Computed values

CsAuCl3 in No. 127 | rev-vdW-DF2 | heat of formation -1.20 eV atom⁻¹
YbHgPb in No. 194 | DFT-r2SCAN | calculated energy gap 0.00 eV
cubic Laves phase CuBe2, compare: mixture | RPBE | V_0 (RPBE) 9.25 Å³/atom | RPBE enthalpy of formation ΔH_f at 0 K -0.136 eV atom⁻¹
LiCoNbSe4 in R3m | linear response in PBEsol | λ 0.94
Li2CuAlAs2 in P-4m2, gap: HSE06, wavelength: 589, thickness: 500 | an independent-particle absorption spectrum (r2SCAN, shifted to HSE06's gap) | calculated absorption onset relative to the band gap 0.20 eV | refractive index at 589 nm 3.64 | birefringence value (Δn) at λ = 589 nm 0.178
La2Al2I in No. 194 | DFT-PBEsol | electrical resistivity at 300 K 32.1 μΩ·cm
KAg2SbS4 in No. 121 | r2SCAN+rVV10 | calculated min. direct gap 1.34 eV
YNiSb2 in No. 129 | DFT-r2SCAN | mean atomic volume 22.5 Å³/atom
Y2RhGeH3 in Amm2 | DFT-r2SCAN | density 6.21 g/cc | formation energy ΔE_cp relative to the most competing phases 139 meV per atom | atomisation energy per atom 4.23 eV atom⁻¹ | DOS at the Fermi level 0.40 per eV per atom
filled skutterudite YOs4P12 | PBEsol, Reuss's bound at 300 K | PBEsol Reuss bulk modulus K_R at 300 K 182.9 GPa; vs observed: bulk modulus = 189 GPa (synchrotron powder XRD in diamond anvil cell to 10 GPa)
RaPdH2 in No. 152 | DFT-r2SCAN | formation energy ΔE_cp relative to the most competing phases -12 meV per atom
orthorhombic perovskite terbium scandate | DFT-r2SCAN | density 6.80 g/cc | formation energy ΔE_cp relative to the most competing phases 4 meV per atom
NaMgAl(CN2)F4 in Pnma | DFT-r2SCAN | calculated energy gap 4.96 eV
KSn3SbTe5 in R3m | derived from perturbation theory for the dielectric response (r2SCAN) | greatest of the three principal refractive indices 5.70 | average Born effective charge of Sb 7.88 e
CdGaSbS4 in I-4 | r2SCAN+rVV10 | density 4.38 g/cc | formation energy ΔE_cp relative to the most competing phases 201 meV per atom | atomisation energy per atom 3.23 eV atom⁻¹
RbNbWO6 in No. 19, spin-unpolarized | DFT-r2SCAN | mean atomic volume 15.6 Å³/atom
Na2TiO3 in No. 15 | r2SCAN+rVV10 | mean atomic volume 13.1 Å³/atom
chlorate of potash phase II in No. 160 | DFT-HSE06 | calculated min. direct gap 6.75 eV; vs observed: KClO3 (P21/m): band gap = 8.0 eV (reflection and photoemission yield spectra)
BaGeSe3 in No. 36 | r2SCAN+rVV10 | heat of formation -1.19 eV atom⁻¹
LaRuGe3 in No. 107 | DFT-PBEsol | calculated energy gap 0.00 eV
CaPb2Sn in No. 123, species: O2 | DFT-r2SCAN | exothermicity of the O2 uptake reaction 9.64 eV per molecule | gravimetric O2 uptake in the first step 1.4 %
α-yttrium sulfide fluoride | DFT-HSE06 | calculated min. direct gap 2.23 eV
Sc2TcAl in No. 123 | DFT-PBEsol | mean atomic volume 17.7 Å³/atom
NaBa2PbH in No. 123 | DFT-r2SCAN | heat of formation -0.56 eV atom⁻¹
NbS2ICl in P-1 | rev-vdW-DF2 | mean atomic volume 25.0 Å³/atom
ScNbNi2P16 in P312 | r2SCAN, from the optical spectrum | intraband plasma energy ħω_p 1.60 eV
Ag3SeI in Cc | DFT-PBE | net magnetic moment μ 0.00 Bohr magnetons per atom
RbGaSn2O6 in No. 12 | r2SCAN+rVV10 | heat of formation -1.98 eV atom⁻¹
Sc2TiN3 in No. 164, wavelength: 633, thickness: 10 | PBEsol, from the optical spectrum | intraband plasma energy ħω_p 4.51 eV
rhombohedral sodium azide | DFT-r2SCAN | density 1.88 g/cc | formation energy ΔE_cp relative to the most competing phases -18 meV per atom | atomisation energy per atom 3.99 eV atom⁻¹; vs observed: density = 1.846 g/cm³ (F5_1, trigonal)
BaPdH3 in No. 221 | DFT-PBE | mean atomic volume 12.7 Å³/atom
thallium hexafluoroaluminate in No. 139 | DFT-HSE06 | net magnetic moment μ 0.00 Bohr magnetons per atom